At the r2SCAN meta-GGA level, the 197Au nuclear gamma resonance (NGR) spectrum of Au1 La6 N1 (space group #148) shows a quadrupole splitting ΔE$_{Q}$ of Au of 1.19 mm/s, an electric field gradient V$_{zz}$ at Au of 11.2 ×10²¹ V/m² and an Au-site field-gradient asymmetry parameter of 0.00.
According to r²SCAN+rVV10 with HSE06 band edges, Cl$_{\mathrm{S}}$ in SrSbS$_{2}$F (space group P$\bar{1}$, #2) (2i Wyckoff site with reduced coordinates (0.22, 0.96, 0.19)) (remark: further charges may be stable) has a (-/+) level's depth below the conduction band minimum of 0.11 eV.
According to r²SCAN+rVV10 with HSE06 band edges, Nb$_{\mathrm{Zr}}$ in ZrSnF$_{6}$ (zirconium tin fluoride) (space group P2/c, #13) (Δμ at the growth limit of lowest defect ΔH$_{f}$) has a defect formation energy of the +1 charge state for E$_{F}$ at the valence band edge of -2.36 eV, a defect formation energy of the 0 charge state for E$_{F}$ at the valence band edge of 0.38 eV and a defect formation energy of the -1 charge state for E$_{F}$ at the valence band edge of 4.36 eV.
At the HSE06 with spin–orbit coupling level, p-type carriers in YScO$_{3}$ (yttrium scandium oxide) (space group P6$_{3}$/mmc, #194) shows a maximum power factor per unit relaxation time (PF/τ) at 900 K of 72 ×10¹⁰ W/(m K² s).
At the r2SCAN meta-GGA level, kyanite (Al2SiO5) (space group P-1) shows an effective mass of the hole polaron of 9.7 m0.
At the r2SCAN meta-GGA level, AgTeSeO$_{6}$ (space group C2/c, #15) shows a formation energy per atom of -0.6 eV/atom.
According to r2SCAN meta-GGA, Mg(OH)F (space group Pnma) (at 300 K) has a % of heat-carrying phonon scattering from 4ph processes of 6 and a Wigner coherence term as a percentage of total κ$_{L}$ of 4.
At the r2SCAN meta-GGA level, TaRhIr$_{2}$ intermetallic (space group P4/mmm, #123) shows an electric field gradient V$_{zz}$ at Ir of 4.47 ×10²¹ V/m², an Ir-site field-gradient asymmetry parameter of 0.63, a magnitude of C$_{Q}$(Ir) of 88.2 MHz and a highest pure quadrupole resonance frequency of iridium of 47.0 MHz.
According to r2SCAN meta-GGA, TiV2Ru (space group F-43m) has an asymptotic Curie temperature of 142 K.
At the r²SCAN with spin–orbit coupling level, 1T-VS$_{2}$ shows a S orbital moment for magnetization along the c axis of 0.002 μ_B and a m$_{L}$(S) with spins along the a direction of 0.002 μ_B.
According to r2SCAN meta-GGA, Ag$_{2}$CdF$_{6}$ (silver cadmium fluoride) (space group P$\bar{1}$, #2) has an electric field gradient V$_{zz}$ at Ag of -18.0 ×10²¹ V/m², an Ag-site field-gradient asymmetry parameter of 0.41, an electric field gradient V$_{zz}$ at Cd of -5.30 ×10²¹ V/m² and a Cd-site field-gradient asymmetry parameter of 0.77.
At the r²SCAN+rVV10 level, CdCu$_{2}$GeTe$_{3}$S (space group Cm, #8) shows a Cu RMS displacement per axis at 0 K of 0.053 angstrom, a Cd RMS displacement per axis at 0 K of 0.047 angstrom, a Ge RMS displacement per axis at 0 K of 0.043 angstrom, a Te RMS displacement per axis at 0 K of 0.040 angstrom and a S RMS displacement per axis at 0 K of 0.052 angstrom.
At the HSE06 hybrid DFT level, K$_{4}$Ce$_{3}$AgS$_{8}$ (potassium cerium silver sulfide) (space group R$\bar{3}$m, #166) shows a maximum absolute local magnetic moment on Ce (atomic-sphere integration) of 0.99 μ_B.
At the r²SCAN with HSE06 band edges level, a tungsten-for-tantalum substitution (WTa) in TaBaF7 (space group Pa-3, #205) (under the most favorable growth conditions for the defect) shows a defect formation energy of the +1 charge state for E$_{F}$ at the valence band edge of -5.17 eV, a defect formation energy of the 0 charge state for E$_{F}$ at the valence band edge of -0.04 eV and a defect formation energy of the -1 charge state for E$_{F}$ at the valence band edge of 6.29 eV.
At the r²SCAN with spin–orbit coupling level, MnPd$_{9}$Ag$_{2}$ intermetallic (space group P4/mmm, #123) shows a Mn orbital moment for magnetization along the c axis of 0.014 μ_B and a m$_{L}$(Mn) with spins along the a direction of 0.015 μ_B.
At the r2SCAN meta-GGA level, CaNiGe (calcium nickel germanide) (space group I4$_{1}$md, #109) shows a daylight transmittance of a 10 nm film of 32 %.
At the optB86b-vdW level, Li (space group Im-3m) shows a K$_{0}$ of 14 GPa. Measurements on it find a bulk modulus of 11.6 GPa (experimental value quoted from Kittel's table).
At the r²SCAN with spin–orbit coupling level, TaCrP (tantalum chromium phosphide) (space group Pnma, #62) shows a magnetic anisotropy constant K of 0.82 MJ/m³, a MAE of 0.21 meV per magnetic atom, a magnetocrystalline anisotropy field μ₀H_A of 3.9 T, a magnetic hardness parameter of 1.94 and a theoretical limit of the magnetic energy product (BH)_max of 55 kJ/m³.
According to HSE06 hybrid DFT, Mn on Ge's site in TlAlGeS3 (space group P21/m) (remark: further charges may be stable) has a (2-/0) level relative to the valence band maximum of 0.84 eV and a (2-/0) level's depth below the conduction band minimum of 0.27 eV.
At the r2SCAN meta-GGA level, Ti$_{3}$Fe$_{2}$Al$_{3}$ intermetallic (space group P$\bar{6}$2m, #189) shows a T$_{Curie}$ of 410 K.
According to r²SCAN with HSE06 band edges, F$_{\mathrm{O}}$ in Ba$_{3}$ZnNb$_{2}$O$_{9}$ (barium zinc niobium oxide) (space group P$\bar{3}$m1, #164) (Wyckoff position 6i (0.17, 0.83, 0.68), at the chemical potential limit that most favours the defect) (remark: further charges may be stable) has a defect formation energy at mid-gap of -0.77 eV.
According to r²SCAN with HSE06 band edges, interstitial Zn in MgZn7O8 (space group P3m1) (in the growth that favours it most) (remark: further charges may be stable) has a defect formation energy at mid-gap of 0.74 eV.
According to r²SCAN with spin–orbit coupling, Ti$_{2}$RhAl$_{3}$ intermetallic (space group P6$_{3}$/mmc, #194) has a magnetic anisotropy constant K of 0.18 MJ/m³ and a MAE of 0.053 meV per magnetic atom.
According to r²SCAN with spin–orbit coupling, Ni$_{2}$RhPt$_{5}$ intermetallic (space group Pbam, #55) has a magnetic anisotropy constant K of 1.20 MJ/m³, a MAE of 0.28 meV per magnetic atom, a magnetocrystalline anisotropy field μ₀H_A of 8.9 T, a magnetic hardness parameter of 3.63 and a theoretical limit of the magnetic energy product (BH)_max of 23 kJ/m³.